Simulation summary

We ran r2SCAN meta-GGA on oP10-CrB$_{4}$ and found that its electronic density of states near the Fermi level (within about 0.4 eV) is 0.108 states/eV per atom.
When TeSO4 (space group Ima2) is calculated with HSE06 hybrid DFT, the ΔH$_{f}$ is -1.0 eV atom⁻¹.
We ran mBEEF on monoclinic TaLaSrBaO$_{6}$ (space group Cm) (remark: doubtful) and found that its conduction-band effective mass is 0.98 m0.
We ran HSE06 hybrid DFT on tetragonal Pb$_{2}$La (space group I4$_{1}$/amd) and found that its electronic density of states near the Fermi level (within about 0.2 eV) is 0.430 states/eV per atom.
When tetragonal CoRuScP$_{2}$ (space group I-4m2) is calculated with r2SCAN meta-GGA, the (ρλ)_c is 9.987 10⁻¹⁶ Ω m².
We ran DFT (PBEsol) on rhombohedral BiInCdTe (space group R3m) (remark: without LO-TO splitting) and found that its top zone-centre optical mode is 151 cm-1.
When tetragonal InAs (space group P4$_{2}$/mnm) is calculated with WC, the average volume per atom is 30 Å³/atom. In experiments on InAs (F-43m), the volume is 27.79 Å³/atom (diffraction).
When orthorhombic Ti$_{2}$CuSbP$_{2}$ (space group Pmm2) is calculated with PET-OMAD-S (machine-learned potential), the average volume per atom is 16 Å³/atom.
We ran SG4 on rhombohedral Ga$_{2}$Zn$_{3}$Se$_{6}$ (space group R3) (uniaxial ε_[0001] = +2%, ε$_{⊥}$ = 0) and found that its calculated direct band gap is 1.169 eV.
We ran LMBJ on trigonal Mg$_{2}$SeTe (space group P3m1) (under biaxial strain of -0.5% in the (0001) plane) and found that its calculated VBM–CBM gap is 2.9 eV.
When Ba4Cu (space group Pm-3m) (on the lattice of Ba4Pt) is calculated with r2SCAN+D3(BJ)-ATM, the electronic density of states near the Fermi level (within about 0.2 eV) is 1.026 states/eV per atom.
When tetragonal Al$_{2}$NP (space group P-4m2) is calculated with HSE06 hybrid DFT (remark: without LO-TO splitting), the top zone-centre optical mode is 624 cm-1.
When AlGaSe4Sr (space group Ama2) is calculated with r2SCAN meta-GGA (remark: doubtful), the hole conductivity effective mass (directional harmonic mean) is 0.720 m0.
When tetragonal Ga$_{3}$PAs$_{2}$ (space group I-4m2) is calculated with r2SCAN meta-GGA, the lowest zone-center optical phonon frequency (negative if imaginary) is 79.62 cm-1, the lattice thermal conductivity at 300 K, averaged over x, y and z is 36.45 W m-1 K-1, the in-plane (⊥ c) lattice thermal conductivity at 300 K is 39.80 W m-1 K-1 and the κ$_{l}$,avg (300 K, no isotope scattering) is 37.30 W m-1 K-1.
We ran DFT-LDA on AuCu (space group Pmma) and found that its electronic density of states near the Fermi level (within about 0.4 eV) is 0.319 states/eV per atom.
When BaMgPd2In2 (space group P-3m1) is calculated with r2SCAN meta-GGA, the crystallographic density D$_{x}$ is 6.757 g/cc, the mean distance to the closest neighbouring atom is 2.916 angstrom, the a-axis lattice constant is 4.689 angstrom, the c lattice constant is 7.797 angstrom and the avg. NN distance at the In site (7 neighbors) is 2.872 angstrom.
When orthorhombic In$_{2}$Ru (space group Fddd) is calculated with MS1, the average volume per atom is 18 Å³/atom.
We ran HSE06 hybrid DFT on thortveitite-type In$_{2}$Si$_{2}$O$_{7}$ and found that its calculated direct band gap is 4.812 eV.
When MoNi4 (space group I4/m) is calculated with DFT-LDA, the average volume per atom is 11 Å³/atom. Experiment gives MoNi4 (I4/m) a volume of 11.66 Å³/atom (diffraction).
When tetragonal AuCs$_{5}$O$_{2}$Te (space group P4/mmm) is calculated with DFT (PBEsol), the single-crystal elastic constant C33 is 45.87 GPa, the single-crystal elastic constant C44 is 5.53 GPa, the Poisson's ratio (Hill) is 0.321, the isotropic aggregate V$_{P}$ is 2.499 km s⁻¹, the S-wave velocity of the polycrystalline material is 1.282 km s⁻¹ and the Θ$_{D}$ (elastic) is 127.8 K.
When tetragonal Ga$_{2}$SrB$_{2}$N (space group I4/mmm) (under 5 GPa pressure) is calculated with r2SCAN meta-GGA, the lowest zone-center optical phonon frequency (negative if imaginary) is 116.6 cm-1.
When tetragonal NiZrTi$_{2}$ (space group P4/mmm) (constrained to the Ti$_{2}$NbNi lattice) is calculated with r2SCAN meta-GGA, the electronic density of states near the Fermi level (within about 0.2 eV) is 0.907 states/eV per atom, the ⟨v$_{F}$⟩ is 3.124 10⁵ m/s, the isotropically averaged Drude plasma energy is 4.316 eV, the bare in-plane plasma frequency ω$_{p}$,ab is 4.770 eV, the intraband plasma frequency ω$_{p}$ (E ∥ c) is 3.220 eV and the directionally averaged resistivity–mean free path product is 10.68 10⁻¹⁶ Ω m².
We ran r2SCAN+SOC on tetragonal Pd$_{3}$V (space group P4/mmm) and found that its electronic density of states near the Fermi level (within about 0.4 eV) is 0.931 states/eV per atom.
We ran DFT (PBEsol) on monoclinic Cu$_{2}$Ba$_{2}$STe$_{2}$ (space group C2/m) (remark: doubtful) and found that its average ε$_{∞}$ is 9.439 and its long-wavelength refractive index n$_{∞}$ averaged over polarisation directions is 3.072.